Simulation summary

- Pa3Tc3Th4 (P63mc): r2SCAN meta-GGA G-modulus 31 GPa, Young modulus 82 GPa
- GdGe2Ru2 (I4/mmm): r2SCAN meta-GGA largest atom-resolved magnetic moment 7.11 Bohr magnetons, volume magnetization μ0M 0.94 T, unsigned degree of spin polarisation at EF 9 %, magnetic energy difference ΔE = E_other − EFM (lowest-energy other order) 2 meV per magnetic atom [expt.: saturation moment per atom = 1.4 μB (in a saturating field, 2 K, vibrating-sample magnetometry)]
- HgSe4Y2 (Fd-3m): r2SCAN+rVV10 ΔHf -1.6 eV/atom
- Cd3MgNaP3 (P21/m): GGA-PBEsol calculated density 4.53 g/cc